When CuIn$_{2}$ (space group Fm$\bar{3}$m, No. 225) is calculated with PET-OMat-S (machine-learned potential), the E$_{f}$ is -0.02 eV atom⁻¹. We ran PBE on In4N3As (space group P3m1) and found that its E$_{f}$ is 0.18 eV atom⁻¹. When Ni$_{3}$Zn (space group Pm$\bar{3}$m, No. 221) (at the lattice parameters of Ni$_{3}$Si) is calculated with optB88-vdW, the net spin moment is 0.30 μB per atom. Measurements on unstrained Ni3Fe (Pm-3m) find a volume of 11.14 Å³/atom (diffraction). When awaruite (Ni$_{3}$Fe) ((001)-plane biaxial strain: +2%) is calculated with EAM (force field), the volume is 10.5 Å³ per atom. We ran PBE on La2AsF2Cl (space group P4mm) and found that its G$_{H}$ is 27.97 GPa, its polycrystalline Young's modulus (Hill) is 73.56 GPa, its C$_{11}$ is 116.2 GPa, its C$_{12}$ is 38.01 GPa and its C$_{13}$ is 48.70 GPa. When Ti$_{4}$FeIr$_{2}$Ni (space group R$\bar{3}$m, No. 166) is calculated with MACE-MPA-0 (machine-learned potential), the bulk modulus B is 178 GPa. When GaAl$_{2}$AsSb$_{2}$ (space group Imm2, No. 44) (pressurized to 1.5 GPa) is calculated with PBEsol, the unit-cell parameter a is 4.211 Å, the b is 12.61 Å, the unit-cell parameter c is 5.935 Å, the ρ$_{calc}$ is 4.658 g/cm3, the average nearest-neighbor distance is 2.511 Å and the shortest center-to-vertex distance in the As coordination polyhedron is 2.444 Å. When CdCl2 (space group R-3m) (on the lattice of CdBr2) is calculated with PBE+D3(BJ), the G$_{H}$ is 4.04 GPa, the polycrystalline Young's modulus (Hill) is 9.78 GPa, the C$_{11}$ is 36.25 GPa, the C$_{12}$ is 13.84 GPa and the C$_{13}$ is -0.75 GPa.